orthorhombic indium(II) sulfide (space group Pnnm), +3% shear strain between [100] and [001] by DFT-LDA -> theoretical minimum direct band gap 1.406 eV [experiment: unstrained InS (Pnnm): smallest direct gap 2.44 eV (single crystal, 300 K, optical measurements)]
MgZr2N3Cl (space group P4/mmm) by r²SCAN -> average volume per atom 13.8 Å^3/atom
Ga2AlAs3 (space group Imm2), -2% biaxial strain in the (001) plane by DFT-LDA -> elastic strain energy 6.961 meV per atom, mean in-plane stress (negative in compression) -2.564 GPa
rock-salt PbTe (space group Fm-3m), +0.75% uniaxial strain along [111] by GGA-PBE -> length of lattice vector a 6.575 angstrom, calculated density 7.825 g cm⁻³, nearest-neighbor distance averaged over all atoms 3.287 angstrom, min. Pb–1NN distance 3.287 angstrom, distance from Pb to its farthest first-shell neighbor 3.287 angstrom, mean strain normal to the load axis -0.250 % [experiment: unstrained PbTe (Fm-3m): a = 6.44 Å (300 K); unstrained PbTe (altaite, Fm-3m): density 8.2 g/cm³]
indium tribromide, two-dimensional (2D) nanosheet by PBE0@PBE -> theoretical electronic band gap 4.97 eV
full-Heusler Co2FeAl by r²SCAN (remark: doubtful: it includes the strain energy of another functional's geometry) -> E_form -0.42 eV/atom [experiment: Co2FeAl (alloy, Pm-3m): formation enthalpy -90 kJ/mol (298 K, high-temperature direct synthesis calorimetry)]
Ti2CN (space group P4/mmm) by GGA-PBE -> Debye temperature Θ_D from the average sound velocity 955.8 K
CaSrHf2O6 (space group P4/mmm) by mBJ (remark: doubtful) -> reciprocal of the direction-averaged inverse hole effective mass 1.570 mₑ
argentic oxide (space group P42/mmc) by r²SCAN -> average volume per atom 14.5 Å^3/atom [experiment: AgO (C2/c): volume 13.33 Å³/atom (diffraction)]
BaSrHf2O6 (space group Fm-3m), -1% biaxial strain in the (111) plane by GGA-PBE -> elastic strain energy 2.906 meV per atom, mean in-plane stress (negative in compression) -3.060 GPa
cobaltous fluoride (space group P42/mnm), -1.6% biaxial strain in the (001) plane by r2SCAN+rVV10 -> magnetic moment 1.00 Bohr magnetons per atom
PbZnSSe (space group P3m1), on the lattice of PbCdSSe by PBE+U (remark: doubtful) -> electron effective mass m* 0.40 mₑ
PbBe2Ge2 (space group P4/nmm), +4.5% uniaxial strain along [100] by r2SCAN+SOC (remark: doubtful: the k-mesh, or the interpolation on it, may be too coarse) -> density of electronic states g(E) within roughly 0.2 eV on either side of the Fermi level 0.225 states/eV per atom
AgCuSnSe3 (space group Cm), +1.5% uniaxial strain along [100], other dimensions held by MACE-MPA-0 (machine-learned potential) -> elastic strain energy 1.274 meV per atom, uniaxial stress (tension positive) 1.030 GPa
InGaTe2, sheet by r²SCAN (remark: doubtful) -> E_vac − E_VBM 5.64 eV
La6ZnAlC2 (space group P4/mmm), on the lattice of La6ZnInC2 by GGA-PBEsol -> density of electronic states g(E) within roughly 0.2 eV on either side of the Fermi level 1.054 states/eV per atom
Sr2HfPbO6 (space group I4/m) by r²SCAN -> average volume per atom 14.2 Å^3/atom
HfZrTiN3 (space group Imm2), -1% biaxial strain in the (001) plane by PET-OMAD-S (machine-learned potential) -> elastic strain energy 3.286 meV per atom, mean in-plane stress (negative in compression) -4.987 GPa
Ga5AlN4P2 (space group P3m1) by r²SCAN -> density of electronic states g(E) within roughly 0.4 eV on either side of the Fermi level 0.053 states/eV per atom
Co4GeSi (space group P-6m2) by GGA-PBEsol -> average volume per atom 10.7 Å^3/atom
Al2PAs (space group P-4m2), P-4m2 order with 67% unlike pairs by GGA-PBEsol -> energy difference ΔE with respect to the P-4m2 arrangement having 22% dissimilar-atom pairs 0.859 meV per atom
Mg2Cd2Zn3O7 (space group R3m), -2.4% biaxial strain in the (0001) plane by GGA-PBE -> lattice strain perpendicular to the (0001) planes 1.743 %
InGaP2 (space group P3m1) by GGA-PBEsol -> bulk modulus 73 GPa
SnGe3S4 (space group Pm) by HSE06@PBE -> theoretical electronic band gap 1.52 eV [experiment: Ge0.75Sn0.25S (Pnma): band gap 1.4 eV (nanostructure, diffuse reflectance)]